First-principles data

C₅₂H₄₆O₄ [P1̄] by rVV10 → lattice parameter along the a axis 8.750 Å, lattice parameter b 9.090 Å, lattice constant c 11.77 Å, theoretical density 1.316 g cm⁻³, ⟨d_NN⟩ 1.137 Å, minimum distance from H to its nearest neighbors 0.996 Å [lab value: a = 8.924, b = 9.155, c = 11.963 Å (single crystal, 100 K, single-crystal X-ray diffraction, on the paper's own axes)]
TiPt₇ [I4/mmm] by DFT (r2SCAN) → lattice parameter along the a axis 3.933 Å, lattice constant c 15.75 Å, theoretical density 19.27 g cm⁻³, ⟨d_NN⟩ 2.743 Å, minimum distance from Ti to its nearest neighbors 2.729 Å, longest Ti bond length in the first coordination shell 2.781 Å
fcc titanium by DFT (r2SCAN) → lattice parameter along the a axis 4.111 Å, theoretical density 4.577 g cm⁻³, ⟨d_NN⟩ 2.907 Å [lab value: Ti (P63/mmc): density 4.5 g/cm³ (wire); Ti (fcc, Fm-3m): a = 4.116 Å (film, nanostructure, nanocrystalline, ECR plasma sputtered on NaCl, X-ray and electron diffraction)]
YTi₂N₃ [I4/mmm], +2% biaxial strain parallel to (001) by DFT (r2SCAN) → lattice parameter along the a axis 3.256 Å, lattice constant c 13.18 Å, theoretical density 5.387 g cm⁻³, ⟨d_NN⟩ 2.088 Å, minimum distance from Y to its nearest neighbors 2.302 Å, longest Y bond length in the first coordination shell 2.332 Å
Ta₂SnO₆ [C2/c], under 5 GPa by hybrid DFT (HSE06) → lattice parameter along the a axis 17.01 Å, lattice parameter b 4.824 Å, lattice constant c 5.481 Å, theoretical density 8.517 g cm⁻³, ⟨d_NN⟩ 1.923 Å, minimum distance from Ta to its nearest neighbors 1.864 Å
Ti₄Ru [R3̄m] by DFT (r2SCAN) → lattice parameter along the a axis 4.463 Å, lattice constant c 13.87 Å, theoretical density 6.090 g cm⁻³, ⟨d_NN⟩ 2.603 Å
Al₃B₄P₅As₂ [Imm2], -1.5% biaxial strain parallel to (010) by DFT (r2SCAN) → lattice parameter along the a axis 3.438 Å, lattice parameter b 3.528 Å, lattice constant c 35.53 Å, theoretical density 3.305 g cm⁻³, ⟨d_NN⟩ 2.128 Å, minimum distance from Al to its nearest neighbors 2.274 Å
Pd₈Sn₃Pb [Pm], -1% axial strain in the [100] direction by DFT (r2SCAN) → lattice parameter along the a axis 5.697 Å, lattice parameter b 4.373 Å, lattice constant c 8.263 Å, theoretical density 11.41 g cm⁻³, ⟨d_NN⟩ 2.708 Å, minimum distance from Pd to its nearest neighbors 2.663 Å